HSE gives SnInAu<sub>2</sub> (R3m, #160) a density of states within about 0.2 eV of the Fermi energy of 0.365 states/eV per atom. vdW-DF3-opt2 predicts that Hf2GaSb3 (P-4m2) (at 3 GPa) has a density of states within about 0.2 eV of the Fermi energy of 0.371 states/eV per atom. HSEsol gives copper (Cu) (+5.4% [001]/[110] shear strain) a density of states within about 0.2 eV of the Fermi energy of 0.223 states/eV per atom, a mean magnitude of the group velocity on the Fermi surface of 14.51 10⁵ m/s and a τ of 3.859 GPa. HSEsol+SOC predicts that Tl<sub>3</sub>H<sub>2</sub>F (Immm, #71) (at a pressure of 1.5 GPa) (remark: doubtful: it relaxed to a cell whose proportions differ from the given one's by over 8%) has a density of states within about 0.2 eV of the Fermi energy of 0.248 states/eV per atom. DFT-LDA gives rock-salt tantalum monocarbide (Fm-3m, #225) (+2.25% [001]/[110] shear strain) a density of states within about 0.2 eV of the Fermi energy of 0.309 states/eV per atom, a mean magnitude of the group velocity on the Fermi surface of 9.485 10⁵ m/s, an unscreened plasma energy averaged over polarisation directions of 8.332 eV, a bulk resistivity × MFP, directional mean of 6.876 10⁻¹⁶ Ω m², an E(ε) − E(0) of 3.418 meV per atom and a τ of 4.503 GPa. When unstrained TaC (Fm-3m) is measured, the plasma energy is 7.9 eV (fit to optical phase data). GGA-PBEsol predicts that SrAu2Sn2 (I4/mmm) (on the lattice of SrAu2Al2) has a density of states within about 0.2 eV of the Fermi energy of 0.368 states/eV per atom, an unscreened plasma energy averaged over polarisation directions of 6.389 eV, an unscreened plasma energy in the basal plane of 6.908 eV, a bulk resistivity × MFP, directional mean of 11.76 10⁻¹⁶ Ω m², a basal-plane ρλ of 10.19 10⁻¹⁶ Ω m² and a ρλ product along [001] of 17.02 10⁻¹⁶ Ω m². WC predicts that CuPdHfGe<sub>2</sub> (I-4m2, #119) has a density of states within about 0.2 eV of the Fermi energy of 0.267 states/eV per atom. HSE gives V$_{4}$LiCuC$_{2}$ (P$\bar{6}$m2, no. 187) a density of states within about 0.2 eV of the Fermi energy of 0.578 states/eV per atom. r²SCAN+rVV10 gives NbMo2Se2Te4 (P3m1) (at 1.5 GPa) a density of states within about 0.2 eV of the Fermi energy of 0.460 states/eV per atom. DFT-LDA gives Nb<sub>4</sub>Ta (I4/mmm, #139) a density of states within about 0.2 eV of the Fermi energy of 1.503 states/eV per atom. MS2 gives Al<sub>4</sub>Ni<sub>2</sub>IrRu (Pmm2, #25) a density of states within about 0.2 eV of the Fermi energy of 0.419 states/eV per atom. r²SCAN gives TiHfBS (P-3m1, #164) a density of states within about 0.2 eV of the Fermi energy of 0.445 states/eV per atom. TM predicts that Sn<sub>5</sub>Si<sub>2</sub>C (P3m1, #156) (at a pressure of 2 GPa) has a density of states within about 0.2 eV of the Fermi energy of 0.290 states/eV per atom. HSE gives Ti<sub>3</sub>NbC<sub>2</sub>Si<sub>2</sub> (Pmm2, #25) a density of states within about 0.2 eV of the Fermi energy of 0.376 states/eV per atom. MS2 gives AgPt<sub>3</sub>Ru<sub>2</sub> (P4/mmm, #123) a density of states within about 0.2 eV of the Fermi energy of 1.172 states/eV per atom. GGA-PBEsol predicts that MnIr2Ga (P4/mmm) has a density of states within about 0.2 eV of the Fermi energy of 0.449 states/eV per atom, a spin polarization ratio near the Fermi energy of 96.27 % and a largest local magnetic moment (spin contribution) of 3.417 Bohr magnetons. PBEsol+SOC gives NiMn<sub>2</sub>Cr (P4/mmm, #123) (remark: doubtful) a density of states within about 0.2 eV of the Fermi energy of 0.910 states/eV per atom, a largest local magnetic moment (spin contribution) of 3.155 Bohr magnetons and a largest single-atom μ<sub>orb</sub> (magnitude) of 0.052 Bohr magnetons. r²SCAN+D3(BJ) gives tantalum(IV) sulfide (TaS<sub>2</sub>) (R-3m, #166) (+6.75% [11-20]/[1-100] shear strain) a density of states within about 0.2 eV of the Fermi energy of 0.484 states/eV per atom, a mean magnitude of the group velocity on the Fermi surface of 5.597 10⁵ m/s, an E(ε) − E(0) of 17.88 meV per atom and a τ of 4.441 GPa. HSE predicts that ordered Al$_{0.5}$In$_{0.25}$Ga$_{0.25}$ (P4/mmm) (remark: doubtful) has a density of states within about 0.2 eV of the Fermi energy of 0.387 states/eV per atom and a mean magnitude of the group velocity on the Fermi surface of 11.44 10⁵ m/s. HSE gives CdPt<sub>5</sub>P (P4/mmm, #123) a density of states within about 0.2 eV of the Fermi energy of 0.317 states/eV per atom. r²SCAN gives Al<sub>3</sub>Li<sub>4</sub> (Immm, #71) a density of states within about 0.2 eV of the Fermi energy of 0.290 states/eV per atom. DFT-LDA gives MoCu<sub>3</sub>As<sub>2</sub> (P-4m2, #115) a density of states within about 0.2 eV of the Fermi energy of 0.321 states/eV per atom. r²SCAN+SOC gives TiZr<sub>2</sub>HfN<sub>4</sub> (P-6m2, #187) a density of states within about 0.2 eV of the Fermi energy of 0.289 states/eV per atom. HSE predicts that RuB (I41md) has a density of states within about 0.2 eV of the Fermi energy of 0.442 states/eV per atom and a mean magnitude of the group velocity on the Fermi surface of 3.980 10⁵ m/s. HSE gives Heusler SnCo<sub>2</sub>Sc (at a pressure of 20 GPa) a density of states within about 0.2 eV of the Fermi energy of 0.510 states/eV per atom, a spin polarization ratio near the Fermi energy of -30.28 % and a largest local magnetic moment (spin contribution) of 1.098 Bohr magnetons. In the lab, SnCo2Sc (Fm-3m) at ambient pressure shows an ordered moment of 0.55 μB (for Co, magnetization at 5 K). MS1 predicts that Pd5Sn (C2/m) has a density of states within about 0.2 eV of the Fermi energy of 0.589 states/eV per atom. DFT-LDA gives infinite-layer CuSrO<sub>2</sub> a density of states within about 0.2 eV of the Fermi energy of 0.170 states/eV per atom and a mean magnitude of the group velocity on the Fermi surface of 6.955 10⁵ m/s. HISS+SOC predicts that AgTa<sub>2</sub> (P4/nmm, #129) (using the Ta<sub>2</sub>Pd cell parameters) has a density of states within about 0.2 eV of the Fermi energy of 0.440 states/eV per atom. GGA-PBEsol gives SnVTa (Imma, #74) (using the TaVAl cell parameters) a density of states within about 0.2 eV of the Fermi energy of 0.737 states/eV per atom, an unscreened plasma energy averaged over polarisation directions of 3.085 eV and a bulk resistivity × MFP, directional mean of 15.14 10⁻¹⁶ Ω m². AM05 predicts that tetragonal diplatinum silicide has a density of states within about 0.2 eV of the Fermi energy of 0.250 states/eV per atom and a mean magnitude of the group velocity on the Fermi surface of 10.50 10⁵ m/s. HSEsol predicts that Al<sub>5</sub>PtIr<sub>4</sub> (P4/mmm, #123) has a density of states within about 0.2 eV of the Fermi energy of 0.117 states/eV per atom. r²SCAN gives Ga<sub>2</sub>AuBaSi (I4mm, #107) a density of states within about 0.2 eV of the Fermi energy of 0.393 states/eV per atom, an unscreened plasma energy averaged over polarisation directions of 4.638 eV, an unscreened plasma energy in the basal plane of 5.134 eV, an intraband plasma energy for polarisation parallel to the c axis of 3.437 eV, a bulk resistivity × MFP, directional mean of 17.40 10⁻¹⁶ Ω m² and a basal-plane ρλ of 14.02 10⁻¹⁶ Ω m².